* WYBa3As5 (P-1): r²SCAN average volume per atom 31 Å³ per atom
* Nb3N4 (Cmcm), nonmagnetic calculation: r²SCAN average volume per atom 11 Å³ per atom
* FeBa2N2 (I4/mmm): r²SCAN average volume per atom 22 Å³ per atom
* TiGaO3 (Pnnm): r2SCAN+U average volume per atom 12 Å³ per atom
* Th2GeTe (R-3m): r2SCAN+rVV10 average volume per atom 30 Å³ per atom
* W4Ti3B8 (Imm2): r²SCAN average volume per atom 10 Å³ per atom
* BiNbO4 (Cc): r²SCAN average volume per atom 18 Å³ per atom [lab value: BiNbO4 (P-1): volume = 13.55 Å³/atom (diffraction)]
* Cu3Si2B2 (R-3), nonmagnetic calculation: r²SCAN average volume per atom 13 Å³ per atom
* GaScTe2Se (P-3): r2SCAN+rVV10 average volume per atom 29 Å³ per atom
* Fe2MgSr (Cmcm): r²SCAN average volume per atom 24 Å³ per atom
* Cu4RhMn2 (Cmmm): r²SCAN average volume per atom 13 Å³ per atom
* Zr2TiN4 (Pna21): r²SCAN average volume per atom 11 Å³ per atom
* WTiN3 (R3m): r²SCAN average volume per atom 10 Å³ per atom
* BiGeNbSe6 (P-1): r2SCAN+rVV10 average volume per atom 27 Å³ per atom
* IrYLaO5 (P2/m): r²SCAN average volume per atom 14 Å³ per atom
* Zn3O5Te (P21), nonmagnetic calculation: r2SCAN+rVV10 average volume per atom 14 Å³ per atom